Computed values

* (11-20) WC-type molybdenum mononitride surface, film thickness 7.1 Å: DFT-PBEsol ⟨d_NN⟩ 2.100 Å, separation of the film's two opposite outermost atomic planes 5.543 Å, shortest interatomic distance 2.048 Å
* Ti2Ni2GeSi [Pmn21]: DFT-r2SCAN (remark: doubtful: it includes the strain energy of another functional's geometry) ΔH_f -0.8 eV per atom
* (10-10) w-aluminum nitride surface, film thickness 13.5 Å: TPSS EA 2.8 eV [measured: AlN (wurtzite, P63mc): electron affinity = 1.9 eV (298 K)]
* Ti2Te2P [R-3m], nanosheet, 2 monolayers: LDA (VWN) electronic density of states near the Fermi level (within about 0.2 eV) 0.473 states/eV per atom
* titanium(II) sulfide (TiS), slab model of the (10-10) surface, about 8 Å thick, with oxygen in place of the outermost sulfur: DFT-HSE06 (remark: doubtful: this k-mesh is coarse for a metal) workfunction 2.4 eV
* tetragonal tungsten disilicide, neutral Si_W, 27 atoms per supercell: AM05 electronic density of states near the Fermi level (within about 0.4 eV) 0.228 states/eV per atom
* GaInS3 [R-3]: revPBE+D3(BJ) calculated bandgap 0.7 eV [measured: GaInS3 (P61): band gap = 2.73 eV (imaging spectroscopic ellipsometry)]
* Zr2Al [I4/mcm], neutral V_Al, 24 atoms per supercell: DFT-PBEsol electronic density of states near the Fermi level (within about 0.4 eV) 1.081 states/eV per atom
* manganese metal (Mn) [Fm-3m], (111) surface plane, film thickness 6.1 Å: DFT-PBE (remark: doubtful) workfunction 5.1 eV [measured: Mn (I-43m): work function = 3.8 eV (photoelectric)]
* Li2ZnVO4 [P-6m2], neutral Li vacancy, 32-atom cell: DFT-PBE electronic density of states near the Fermi level (within about 0.4 eV) 0.117 states/eV per atom
* (001) tetragonal magnesium fluoride surface, film thickness 4.5 Å: HSE06@PBE EA 1.6 eV
* Si6C5Ge [R3], P_Ge, 1 out of 4: DFT (LDA) calculated largest E_g near the Fermi energy 1.508 eV, calculated energy separation between the highest filled and lowest empty states 0.000 eV
* α-germanium monoselenide [Pnma], nanosheet, 2 monolayers: rev-vdW-DF2 calculated bandgap 1.0 eV [measured: GeSe (Pnma): band gap = 1.26 eV (nanostructure, 4 layers, diffuse reflectance)]
* ordered Ge1.5SnSi0.5N4 [Pm]: DFT-PBE mean atomic volume 14 Å^3/atom
* stibnite Sb2S3 [Pnma], sheet, 1 layer: HSE06@PBE EA 3.8 eV
* α-titanium tribromide, neutral Ti_Br, 32 atoms per supercell: PBE+D3(BJ) (remark: doubtful: the average over energy may be far from the value at the Fermi level itself, and can even change the other way) electronic density of states near the Fermi level (within about 0.4 eV) 0.606 states/eV per atom
* ordered Sn0.25Si0.5Ge0.25 [P3m1]: DFT (LDA) mean atomic volume 23 Å^3/atom
* rhombohedral molybdenum(IV) sulfide, nanosheet, 2 monolayers: HSE06@PBE calculated bandgap 1.7 eV
* Ta2Nb3CN4 [I4/mmm], (110) surface, 8.8 Å film: DFT-PBEsol specific surface energy 1.4 J/m^2
* TiSn3S4Se4 [C2/m], neutral V_S (next to 2 Sn and 1 Ti), 24-atom host supercell, chemical potentials taken from the elemental phases: DFT-PBEsol formation energy E_f 1.0 eV
* anatase IrO2 [I41/amd], (001) surface, 9.6 Å film: DFT-PBEsol workfunction 5.0 eV
* Sn2Ge2TeSe7, sheet: MACE-MPA-0 (machine-learned potential) alloy formation energy referenced to the corresponding SnGeSe4 and SnGeTe4 sheets 10.19 meV per atom
* Bi2Sb2SeSTe4, neutral Te vacancy (site 4 of 4) in a sheet, 20-atom cell: DFT-PBE (remark: doubtful) IP 5.3 eV
* TaWS3Se [P3m1], neutral Se vacancy, 24-atom cell, from the pure elements: SevenNet-l3i5 (machine-learned potential) (remark: doubtful: it includes the strain energy of another functional's geometry) formation energy E_f 2.2 eV
* (10-10) CoAg surface [R-3m], film thickness 3.9 Å: DFT-r2SCAN workfunction 4.5 eV
* ordered MoSe0.25S1.75 [Cm], neutral V_S (site 4 of 7), 24 atoms per supercell: HSE06@PBE calculated largest E_g near the Fermi energy 0.649 eV, calculated energy separation between the highest filled and lowest empty states 0.649 eV
* α-tin(II) selenide [Pnma], nanosheet, layer count 1: DFT-PBE EA 3.3 eV [measured: SnSe (orthorhombic (GeS-type, Pnma)): electron affinity = 4.03 eV ((100) face, photoemission plus optical absorption)]
* (111) Mg2OsH6 surface [Fm-3m], film thickness 3.8 Å: SCAN (remark: doubtful: it includes the strain energy of another functional's geometry) specific surface energy 0.5 J/m^2
* Pd2SeTe [P-6m2], (11-20) surface, 6.1 Å film: DFT-PBE ⟨d_NN⟩ 2.608 Å, separation of the film's two opposite outermost atomic planes 4.037 Å, shortest interatomic distance 2.573 Å
* SnSSe, neutral Se_S (site 2 of 3) in a sheet, 27 atoms per supercell: DFT-PBE (remark: doubtful) IP 6.0 eV
* hexagonal tungstic oxide [P6/mmm]: BLYP mean atomic volume 16 Å^3/atom [measured: volume = 14.99 Å³/atom (diffraction)]
* ordered W0.5Mo0.5Se2 [Pmma]: PET-MAD-S 1.6+D3(BJ) (machine-learned potential) mean atomic volume 21 Å^3/atom